crystal, space group, system, theory, remark, result, measured
TiTaRu₂, "P4/mmm, no. 123", ε_biax = +1% in the (001) plane, DFT-PBEsol, "doubtful: the average over energy may be far from the value at the Fermi level itself, and can even change the other way", DOS near EF (about ±0.2 eV) 0.800 states/eV per atom, -
Ga₂NAs, "R3m, no. 160", -, DFT-PBE, -, DOS near EF (about ±0.2 eV) 0.143 states/eV per atom, -
Ti₃Sb, "Pm-3n, no. 223", -, DFT-PBE, -, DOS near EF (about ±0.2 eV) 1.720 states/eV per atom, -
Sn₂PbSi, "R3m, no. 160", -, DFT-PBEsol, -, DOS near EF (about ±0.2 eV) 0.126 states/eV per atom, -
InBSb₂, "Pmma, no. 51", -, r2SCAN+rVV10, -, DOS near EF (about ±0.2 eV) 0.288 states/eV per atom, -
delta2-MoN, -, ε_biax = -1.6% in the (11-20) plane, DFT-PBE, -, DOS near EF (about ±0.2 eV) 0.446 states/eV per atom; mean Fermi velocity ⟨vF⟩ 7.152 10⁵ m/s, -
AuCu3-type ScIn₃, -, -, DFT (r2SCAN), -, DOS near EF (about ±0.2 eV) 0.483 states/eV per atom; mean Fermi velocity ⟨vF⟩ 6.053 10⁵ m/s, -
AlB2-type CrB₂, -, -, SCAN, -, DOS near EF (about ±0.2 eV) 0.418 states/eV per atom; mean Fermi velocity ⟨vF⟩ 3.749 10⁵ m/s; degree of spin polarisation around EF 57.69 %; maximum site-projected spin moment 1.906 Bohr magnetons, "ordered moment = 0.5 μB (hexagonal C32 (AlB2-type), single crystal, for Cr, neutron scattering)"
Ta₃W₂C₅, "C2/m, no. 12", ε_biax = -4.5% in the (001) plane, DFT-PBE, -, DOS near EF (about ±0.2 eV) 0.357 states/eV per atom, -
InAlTe₂, "R-3m, no. 166", -, DFT-PBE, -, DOS near EF (about ±0.2 eV) 0.183 states/eV per atom; mean Fermi velocity ⟨vF⟩ 6.863 10⁵ m/s, -
AgInHf₂O₆, "P4/mmm, no. 123", -, DFT (LDA), doubtful, DOS near EF (about ±0.2 eV) 0.199 states/eV per atom, -
Ba₂Hf₂P₃F₃, "P-6m2, no. 187", -, DFT-PBEsol, -, DOS near EF (about ±0.2 eV) 0.284 states/eV per atom, -
IrPt₂PdSi₄, "Pm, no. 6", uniaxial [001] strain of +3%, DFT-PBE, -, DOS near EF (about ±0.2 eV) 0.259 states/eV per atom; strain energy Es 7.896 meV per atom; applied uniaxial stress (σ > 0 for tension) 5.453 GPa, -
Ti₅Al₂C₃ MAX phase, -, -, DFT-PBEsol, -, DOS near EF (about ±0.2 eV) 0.301 states/eV per atom, -
HgCdSb, "F-43m, no. 216", -, DFT-PBEsol, -, DOS near EF (about ±0.2 eV) 0.527 states/eV per atom; mean Fermi velocity ⟨vF⟩ 8.737 10⁵ m/s, -
BaGe2P2, I4/mmm, -, DFT-PBEsol, -, DOS near EF (about ±0.2 eV) 0.372 states/eV per atom, -
IrCu2Al6, P2/m, at 12 GPa, DFT (r2SCAN), -, DOS near EF (about ±0.2 eV) 0.285 states/eV per atom, -
HfNbO₄, "R-3m, no. 166", -, SCAN, -, DOS near EF (about ±0.2 eV) 0.996 states/eV per atom, -
B₄AlP₄As, "Imm2, no. 44", -, DFT (r2SCAN), -, DOS near EF (about ±0.2 eV) 0.111 states/eV per atom, -
La₂ScCoO₆, "P4/mmm, no. 123", pressure: 3 GPa, DFT-PBEsol, -, DOS near EF (about ±0.2 eV) 0.376 states/eV per atom; degree of spin polarisation around EF -81.87 %; maximum site-projected spin moment 1.103 Bohr magnetons, -
Ti, Fm-3m, -, rev-vdW-DF2, -, DOS near EF (about ±0.2 eV) 1.693 states/eV per atom; mean Fermi velocity ⟨vF⟩ 3.537 10⁵ m/s; GH 34.55 GPa; E_VRH 94.10 GPa; structural energy difference ΔE relative to the hcp phase 55.25 meV per atom; Poisson's ratio (Hill) 0.362, "Ti (P63/mmc): shear modulus = 44.8 GPa (polycrystal, annealed), Young's modulus = 115.7 GPa (isotropic), Poisson's ratio = 0.34 (>99% purity)"
bcc In, -, -, DFT-PBEsol, -, DOS near EF (about ±0.2 eV) 0.488 states/eV per atom; mean Fermi velocity ⟨vF⟩ 13.73 10⁵ m/s, -
α-Sn, "Fd-3m, no. 227", -, DFT (LDA), -, DOS near EF (about ±0.2 eV) 0.077 states/eV per atom, -
Pt₅PdGe₂Si, "Amm2, no. 38", "+3% [010] uniaxial strain, lateral dimensions fixed", DFT-PBEsol, -, DOS near EF (about ±0.2 eV) 0.224 states/eV per atom; strain energy Es 10.93 meV per atom; applied uniaxial stress (σ > 0 for tension) 7.657 GPa, -
RuNbTe₄, -, sheet, DFT-PBEsol, -, DOS near EF (about ±0.2 eV) 0.246 states/eV per atom, -
Ni₂Pt₂GeSi₃, "Pm, no. 6", uniaxial [010] strain of +0.8%, DFT-PBE, "doubtful: the k-mesh, or the interpolation on it, may be too coarse", DOS near EF (about ±0.2 eV) 0.296 states/eV per atom, -
RhAuPb4, I422, -, SCAN, -, DOS near EF (about ±0.2 eV) 0.528 states/eV per atom, -
Cd₇Sn, "P4/mmm, no. 123", under +1.5% shear between [001] and [100], DFT-PBEsol, -, DOS near EF (about ±0.2 eV) 0.362 states/eV per atom; τ -0.151 GPa, -
Ag4Bi3Sb, P-6m2, -, WC, -, DOS near EF (about ±0.2 eV) 0.442 states/eV per atom, -
Fe₃Sn, "P6₃/mmc, no. 194", spin-restricted, DFT (r2SCAN), -, DOS near EF (about ±0.2 eV) 2.881 states/eV per atom, -
Mo2Ta3N5, R-3m, at 20 GPa, r2SCAN+SOC, doubtful, DOS near EF (about ±0.2 eV) 0.457 states/eV per atom, -
LaVO₃, "Pm-3m, no. 221", pressure: 2 GPa, DFT-PBEsol, -, DOS near EF (about ±0.2 eV) 0.518 states/eV per atom; degree of spin polarisation around EF 5.23 %; maximum site-projected spin moment 0.108 Bohr magnetons, "LaVO3 (distorted perovskite) at ambient pressure: ordered moment = 1.3 μB (for V, 4.2 K, neutron diffraction)"